{"compound": "Cu2Ga5O2N", "space_group": "Cc", "method": "r²SCAN", "V/N [A^3/atom]": 13.7}
{"compound": "Ti2SnO6", "space_group": "Pbcn", "method": "r2SCAN+rVV10", "V/N [A^3/atom]": 10.7}
{"compound": "YV6S8", "space_group": "R-3", "method": "GGA-PBEsol", "V/N [A^3/atom]": 15.9}
{"compound": "GeIr2O7", "space_group": "P2/m", "method": "r2SCAN+rVV10", "V/N [A^3/atom]": 10.2}
{"compound": "Mg2Sc2Te5", "space_group": "R3m", "method": "r2SCAN+rVV10", "V/N [A^3/atom]": 30.1}
{"compound": "La2TiAu4O2", "space_group": "P21/m", "method": "r²SCAN", "V/N [A^3/atom]": 19.1}
{"compound": "LaZrO2", "space_group": "P3", "method": "r²SCAN", "V/N [A^3/atom]": 16.8}
{"compound": "FeCoRhSbAs4", "space_group": "Cc", "method": "r2SCAN+rVV10", "V/N [A^3/atom]": 17.0}
{"compound": "CuFeO2", "space_group": "I-42d", "lab value": "CuFeO2 (R-3m): volume 11.41 Å³/atom (diffraction)", "method": "r2SCAN+U", "V/N [A^3/atom]": 11.7}
{"compound": "TaWMn4Al4Si8", "space_group": "Cmmm", "method": "r²SCAN", "V/N [A^3/atom]": 12.7}
{"compound": "Tl2Sn2S3", "space_group": "C2/c", "method": "r2SCAN+rVV10", "V/N [A^3/atom]": 27.3}
{"compound": "Ca2VO4F", "space_group": "C2/c", "method": "r²SCAN", "V/N [A^3/atom]": 14.4}
{"compound": "MoMn3AlAs4", "space_group": "Pmn21", "method": "r2SCAN+rVV10", "V/N [A^3/atom]": 17.5}
{"compound": "SrSbS2F", "space_group": "Pnma", "method": "HSE06+D3", "V/N [A^3/atom]": 20.7}
{"compound": "BaLa5Ga3", "space_group": "P1", "method": "r²SCAN", "V/N [A^3/atom]": 33.7}
{"compound": "CrTiO4", "space_group": "Cmmm", "method": "r2SCAN+U", "V/N [A^3/atom]": 10.1}
{"compound": "BiScSnO5", "space_group": "Cmc21", "method": "r2SCAN+rVV10", "V/N [A^3/atom]": 14.8}
{"compound": "KAg(NO3)F", "space_group": "P212121", "method": "r²SCAN", "V/N [A^3/atom]": 15.1}
{"compound": "PdAgGa2", "space_group": "P4/mmm", "method": "r²SCAN", "V/N [A^3/atom]": 15.7}
{"compound": "Bi2Ge2S5", "space_group": "Pc", "method": "r2SCAN+rVV10", "V/N [A^3/atom]": 23.6}
{"compound": "Be4SiN4", "space_group": "Pmma", "method": "r²SCAN", "V/N [A^3/atom]": 7.3}
{"compound": "TaNb4Fe4Ge4", "space_group": "I4/m", "method": "r²SCAN", "V/N [A^3/atom]": 15.1}
{"compound": "LiBa4MnWTeO12", "space_group": "Cm", "method": "r2SCAN+U", "V/N [A^3/atom]": 13.5}
{"compound": "MnSiO3 clinopyroxene", "lab value": "volume 11.39 Å³/atom (diffraction)", "method": "r2SCAN+U", "V/N [A^3/atom]": 11.5}